Q: What does r2SCAN+rVV10 give for monoclinic ordered Ta₀.₅Nb₀.₅P (space group Pm) (remark: doubtful: it includes the strain energy of another functional's geometry)?
A: The E_f is -0.50 eV/atom.

Task: estimate the PBE+U result for orthorhombic Sr₂CoTl₂O₆ (space group Cmce).
Answer: E_f -1.87 eV/atom

Task: estimate the PBEsol result for orthorhombic MnTaC₂ (space group Amm2).
Answer: E_f 0.43 eV/atom

Task: estimate the LDA result for cubic Co₄N (space group P4̄3m) (remark: doubtful: it includes the strain energy of another functional's geometry).
Answer: E_f 0.14 eV/atom

Task: estimate the LAK result for orthorhombic ZrAg₅Sn₂ (space group Pmm2) (remark: doubtful: it includes the strain energy of another functional's geometry).
Answer: E_f 0.10 eV/atom

Task: estimate the PBE+D3(BJ) result for HfTiI8 (space group C2).
Answer: E_f -1.15 eV/atom

Q: What does PBE+D3 give for tetragonal GeS₂ (space group P4₂/nmc)?
A: The E_f is -0.38 eV/atom.
In the lab, GeS2 (P21/c) shows a formation enthalpy of -125 kJ/mol, or -0.431 eV per atom (at 298 K, by fluorine bomb calorimetry).

Task: estimate the PBEsol result for zinc-blende MgSe (space group F4̄3m).
Answer: E_f -1.21 eV/atom
When MgSe (phase not stated) is measured, the formation enthalpy is -65.2 kcal/mol (298 K).

Q: What does r2SCAN give for monoclinic FePt₃B₄ (space group Cm) (remark: doubtful: it includes the strain energy of another functional's geometry)?
A: The E_f is 0.06 eV/atom.

Q: What does MACE-MPA-0+D3(BJ) (machine-learned potential) give for wurtzite AgI?
A: The E_f is -0.42 eV/atom.
When it is measured, the formation enthalpy is -61.8 kJ/mol (iodargyrite, 298 K).

Q: What does RPBE give for Y2ScInN4 (space group C2/m) (remark: doubtful: it includes the strain energy of another functional's geometry)?
A: The E_f is -1.04 eV/atom.

Q: What does PBEsol give for α-TiO (space group C2/m)?
A: The E_f is -2.65 eV/atom.
In experiments on TiO (C2/m), the formation enthalpy is -542.6 kJ/mol, or -2.812 eV/atom (298 K, Kubaschewski thermochemical tables).

Q: What does PBE give for trigonal Fe₂Ni (space group P3̄m1)?
A: The E_f is 0.05 eV/atom.

Q: What does PBE give for rhombohedral Mn₂Co₄TlGa (space group R3̄m)?
A: The E_f is 0.08 eV/atom.

Task: estimate the r2SCAN+rVV10 result for trigonal ordered Mg₀.₅Zn₀.₅O (space group P3m1) (remark: doubtful: it includes the strain energy of another functional's geometry).
Answer: E_f -2.32 eV/atom

Task: estimate the SevenNet-l3i5 (machine-learned potential) result for tetragonal GeCO₄ (space group P4/nbm).
Answer: E_f -0.72 eV/atom

Q: What does PBE give for monoclinic ordered PbSn₂S₀.₅Se₂.₅ (space group Cm)?
A: The E_f is -0.47 eV/atom.

Q: What does MACE-MPA-0 (machine-learned potential) give for rhombohedral Ta₂Nb₂MoC₅ (space group R3̄m)?
A: The E_f is -0.44 eV/atom.

Q: What does rev-vdW-DF2 give for GaVSi2 (space group R3m)?
A: The E_f is 0.22 eV/atom.

Task: estimate the PBEsol result for orthorhombic ordered Ta₀.₅Nb₀.₅C (space group Pmm2).
Answer: E_f -0.23 eV/atom

Q: What does PET-OMAD-S (machine-learned potential) give for hexagonal HfSeTe (space group P6̄m2) (remark: doubtful: it includes the strain energy of another functional's geometry)?
A: The E_f is -0.94 eV/atom.

Task: estimate the SevenNet-l3i5 (machine-learned potential) result for rhombohedral LaAgO₃ (space group R3̄c) (input structure in space group R3c).
Answer: E_f -1.67 eV/atom

Task: estimate the PBE result for an isolated sheet of ordered Sn₀.₅Ge₀.₅Te₂ (remark: doubtful: it includes the strain energy of another functional's geometry).
Answer: E_f 0.04 eV/atom

Task: estimate the r2SCAN+rVV10 result for VTaC2 (space group P4/mmm).
Answer: E_f -0.63 eV/atom

Q: What does PBE give for rhombohedral BiFe₂AlO₆ (space group R3)?
A: The E_f is -1.55 eV/atom.

Task: estimate the PBE result for hexagonal ZrMn₆Ga₂Sn₄ (space group P6/mmm).
Answer: E_f -0.10 eV/atom

Q: What does PBEsol give for rhombohedral SrAl₂HfO₆ (space group R32)?
A: The E_f is -3.11 eV/atom.

Task: estimate the revPBE result for orthorhombic Fe₃MnPt₃Ni₅ (space group Pmmm) (remark: doubtful: it includes the strain energy of another functional's geometry).
Answer: E_f -0.14 eV/atom

Task: estimate the MACE-MPA-0 (machine-learned potential) result for cubic Ta₃SiGe₄ (space group P4̄3m).
Answer: E_f 0.87 eV/atom

Task: estimate the PBE result for cubic Sr₃Co₄Al₄ (space group I4̄3m).
Answer: E_f -0.15 eV/atom

Q: What does PBE give for Co2NiAl6 (space group P-3m1)?
A: The E_f is -0.35 eV/atom.

Task: estimate the MACE-MPA-0 (machine-learned potential) result for Fe3PdPt3Ni5 (space group Pmmm).
Answer: E_f -0.13 eV/atom